Calculated properties

According to an optimally tuned hybrid (PBE-based), orthorhombic ZrRb2S3 (space group Cmcm, No. 63) has a SR exact-exchange weight from optimal tuning of 32.1 % and a WF spread Ω for the orbital used to tune the hybrid of 2.26 Å².
According to HSE06, rhombohedral HgCuTeI (space group R3m, No. 160) has a calculated energy band gap of 0.9 eV.
According to r²SCAN+rVV10, orthorhombic NH4Na2I3 (space group Imm2, No. 44) has a crystallographic density Dx of 3.24 g cm⁻³ and a cohesive energy Ec of 2.93 eV per atom.
According to HSE06, rhombohedral Cd4KSbP2 (space group R-3m, No. 166) has a calculated minimum direct band gap of 0.40 eV.
According to r²SCAN+D4, trigonal La2GeBr2 (space group P-3m1, No. 164) (temperature: 300) has a fractional four-phonon contribution to the inverse lifetime of heat-carrying phonons at 300 K from Boltzmann transport theory at the r2SCAN level of 10 % and a Λ50 at 300 K (phonon BTE, r2SCAN) of 32.5 nm.
According to r²SCAN+D4, monoclinic LaAsTe (space group P2_1/m, No. 11) has a crystallographic density Dx of 6.55 g cm⁻³, an energy above the convex hull of competing phases of 38 meV/atom and a total DOS at the Fermi energy of 0.16 per eV per atom.
As measured, LuRu (Pm-3m) has a volume of 18.45 Å³/atom (diffraction). According to r2SCAN, LuRu (space group Pm-3m) has a mean atomic volume of 18 Å^3/atom.
According to r²SCAN+rVV10, orthorhombic LaRbSe3 (space group Pmmn, No. 59) has a calculated energy band gap of 1.6 eV.
According to PBEsol with the coupling to phonons, orthorhombic In2Ba (space group Imma, No. 74) has a Sommerfeld coefficient of 1.83 mJ/(mol K²).
Experimentally, GeSe (Pnma) has a smallest direct gap of 1.15 eV (single crystal, room-temperature absorption). According to HSE06, hexagonal GeSe has a calculated minimum direct band gap of 0.46 eV.
At the r2SCAN level, monoclinic Sr2NaIO6 (space group P2_1/c, No. 14) (temperature: 300) shows a lattice contribution to the thermal conductivity at 300 K, maximized over direction (Boltzmann equation, r2SCAN functional) of 2.15 W m-1 K-1, a worst-direction phonon thermal conductivity kph at 300 K (Boltzmann transport, r2SCAN) of 1.61 W m-1 K-1, a highest-to-lowest directional ratio of lattice thermal conductivity κl at 300 K obtained by solving the BTE with r2SCAN force constants of 1.33, a lattice contribution to the thermal conductivity at 300 K (directional average, single isotope per element, r2SCAN + BTE) of 1.90 W m-1 K-1, a r2SCAN BTE mode-averaged phonon linewidth normalized by frequency at 300 K of 3.0 % and a coherence fraction κC/(κP + κC) at 300 K from r2SCAN BTE calculations of 13 %.
According to r2SCAN, rhombohedral ZnZrB2O6 (space group R-3, No. 148) has an ion-clamped dielectric constant (r²SCAN) of 3.72.
According to r²SCAN+rVV10, SbPO4 (space group P21/m) has a mean atomic volume of 13 Å^3/atom.
At the r2SCAN level, C15 Zn2Hf (space group Fd-3m, No. 227) shows a total magnetic moment per atom of 0.3 μB/atom.
At the r²SCAN+rVV10 level, rhombohedral Mg2NaKH3F3 (space group R-3m, No. 166) shows a mean atomic volume of 12 Å^3/atom.
According to PBEsol, hexagonal ZnKP (space group P6_3/mmc, No. 194) has a phonon ⟨Γ/ω⟩ at 300 K (PBEsol, BTE) of 1.1 %, a lowest directional κL at 300 K from the PBEsol phonon Boltzmann transport equation of 2.24 W m-1 K-1, a κL,max/κL,min at 300 K from the PBEsol phonon BTE of 3.13, a phonon thermal conductivity κph in the best heat-conducting direction at 300 K (Boltzmann transport, PBEsol functional) of 7.01 W m-1 K-1, a Λ50 (PBEsol phonon BTE, 300 K) of 18.3 nm and an average lattice thermal conductivity of the isotopically pure crystal at 300 K (BTE, PBEsol) of 5.63 W m-1 K-1.
According to r2SCAN, trigonal Ir2BaP2 (space group P3_121, No. 152) has an enthalpy of formation of -1.0 eV per atom.
According to HSE06, AgBI4 (space group I-4) has a calculated minimum direct band gap of 4.05 eV.
According to HSE06+D3, MoSeS (space group P-6m2) has a mean atomic volume of 18 Å^3/atom.
According to r²SCAN+rVV10, SrAu2 (space group Imma) has a calculated energy band gap of 0.0 eV.
At the r2SCAN level, AlB2P3O12 (space group C2) shows an ε∞ of 2.58, a frequency of the lowest-lying optic mode at the zone centre of 80 cm^-1 and a wavenumber of the highest vibrational mode at the Brillouin zone center with TO–LO splitting of 1286 cm^-1.
According to r2SCAN, rosiaite (PbSb2O6) has an ion-clamped dielectric constant (r²SCAN) of 4.10.
According to r2SCAN, trigonal AcLaO3 (space group P3m1, No. 156) (temperature: 300) has a lattice contribution to the thermal conductivity at 300 K, maximized over direction (Boltzmann equation, r2SCAN functional) of 3.69 W m-1 K-1, a worst-direction phonon thermal conductivity kph at 300 K (Boltzmann transport, r2SCAN) of 3.49 W m-1 K-1, a highest-to-lowest directional ratio of lattice thermal conductivity κl at 300 K obtained by solving the BTE with r2SCAN force constants of 1.06, a lattice contribution to the thermal conductivity at 300 K (directional average, single isotope per element, r2SCAN + BTE) of 3.62 W m-1 K-1, a r2SCAN BTE mode-averaged phonon linewidth normalized by frequency at 300 K of 3.7 % and a coherence fraction κC/(κP + κC) at 300 K from r2SCAN BTE calculations of 6 %.
According to HSE06, full-Heusler AuBa2Sb (remark: without LO-TO splitting) has an ω_max(Γ) of 95 cm^-1.
At the r2SCAN level, BaZnO2 (space group Cmcm) shows an electron effective mass m* of 0.45 mₑ.
According to r2SCAN, tetragonal Pb3AgRb (space group I4mm, No. 107) has a crystallographic density Dx of 8.23 g cm⁻³, an energy above the convex hull of competing phases of 28 meV/atom, a cohesive energy Ec of 2.57 eV per atom and a total DOS at the Fermi energy of 0.44 per eV per atom.
According to r2SCAN, tetragonal Rh2CaSi2 (space group I4/mmm, No. 139) has an average interband ε2 from 800 to 2500 nm of 24.6, an average 700–1350 nm optical absorption per particle volume for a small spherical nanoparticle in water of 5.8 μm² per μm³ and an average 400–700 nm optical absorption per particle volume for a small spherical nanoparticle in water of 21.1 μm² per μm³.
According to B3LYP, orthorhombic WNb5 (space group Cmmm, No. 65) has an enthalpy of formation of 0.0 eV per atom.
At the isotropic Eliashberg theory in PBEsol level, BaIr2C (space group P4/mmm) shows an isotropic Eliashberg Tc of 0.9 K.
At the r²SCAN+rVV10, averaged at 300 K level, orthorhombic LaLiSiS4 (space group Ama2, No. 40) shows an average effective mass of holes of 1.35 mₑ.
According to r²SCAN, from the elastic constants, RbAgTa2O6 (space group Fm-3m) has a polycrystalline longitudinal sound velocity of 6.69 km s⁻¹, a polycrystalline transverse sound velocity of 3.80 km s⁻¹ and a Debye temperature θD calculated from elastic constants of 534 K.
At the r2SCAN level, orthorhombic Al4As2O9 (space group Pbam, No. 55) shows an enthalpy of formation of -2.6 eV per atom.